DFT results

* C8H6F3NO (P-1), at 1.5 GPa: GW (G₀W₀@HSE06) calculated bandgap 6.11 eV
* magnesium nitride (Mg₃N₂) (P6₃/mmc): LDA calculated bandgap 1.39 eV; vs expt.: Mg3N2 (Ia-3): band gap 2.8 eV
* Ge₅Si₃ (R3m), (0001) in-plane biaxial strain of +1.5%: GW (G₀W₀@r2SCAN) calculated bandgap 0.83 eV
* C₄H₈N₃O₄As (P1): r2SCAN+D3(BJ) calculated bandgap 3.73 eV
* TaW3Cu2 (Cmmm), -3% uniaxial strain along [010]: HISS calculated bandgap 0.00 eV
* Zn3HgSe4 (Fmm2), Aem2 order: PBE0 calculated bandgap 2.25 eV
* Pb3ZnTaNbO9 (P3m1): GW (G₀W₀@r2SCAN) (remark: doubtful: the step to a band edge, which was taken from another method's bands, may not hold here) calculated bandgap 4.42 eV
* Na2SeS (P63mc), -0.8% biaxial strain in the (10-10) plane: DSH calculated bandgap 2.54 eV
* As4Se2S3 (C2/c): HSE06+D3(BJ) calculated bandgap 1.39 eV
* Pd₃S (Cmcm), ε_[100] = +1.5%, uniaxial: HISS calculated bandgap 0.00 eV
* As₃Be₄Rb (P4/mmm): PBEsol calculated bandgap 0.37 eV
* Cl₄KOOs (C2/m): HSE06+D3(BJ) calculated bandgap 0.00 eV
* ClGeI (Pnma), with the lattice vectors of SnClI: HSE06@PBE calculated bandgap 2.94 eV
* bismuth oxyfluoride (BiOF) (R3̄m): r2SCAN calculated bandgap 3.53 eV; vs expt.: BiOF (matlockite (PbFCl) type, P4/nmm): band gap 3.6 eV
* Ga2SeS (P2/m): DD-RSH-CAM calculated bandgap 2.18 eV
* C₂CdV₅ (Immm): HSE06 calculated bandgap 0.00 eV